Compound	Symmetry	Case	measured	Method	Electron affinity [eV]
thallium iodide TlI	-	(110)-oriented film, about 15 Å thick, with rubidium in place of the outermost thallium	-	WC	2.97
Na3I2Br(11-20) surface	P-6m2	slab thickness = 6.5 Å	-	DFT-PBEsol	2.38
indium oxide In2O3	Pbcn	(100) facet, slab thickness = 8.0 Å	In2O3 (Ia-3): electron affinity 4.5 eV	DFT-PBEsol	4.61
Pb4SnSeTe4(100) surface	Imm2	slab thickness = 4.6 Å	-	DFT-PBE	3.59
ordered Mg0.8Zn0.2O(001) surface	Immm	slab thickness = 22.6 Å	-	HSE06@PBE	2.53
Ge2SbAuTe5	P3m1	(11-20) surface, 8.6 Å film	-	DFT-r2SCAN	4.37
rock salt CaS(001) surface	-	slab thickness = 11.3 Å	-	DFT-PBEsol	2.56
Bi2OS2	-	two-dimensional crystal	-	WC	4.23
CdSe	-	(10-10) film, about 11 Å thick, with Te for the outermost Se	-	DFT-r2SCAN	4.17
beta-Ga2O3(100) surface	-	slab thickness = 6.0 Å	electron affinity 4 eV (single crystal, (100) face, photoemission spectroscopy)	revPBE	4.57
vanadium niobium oxide VNbO4	Imm2	(100) facet, slab thickness = 4.0 Å	-	DFT-PBE	3.96
tin oxide SnO	Pmn2_1	two-dimensional crystal, thickness of 2 layers	SnO (P4/nmm): electron affinity 3.8 eV (printed film about 4 nm thick, UPS)	PBE+D3(BJ)	3.14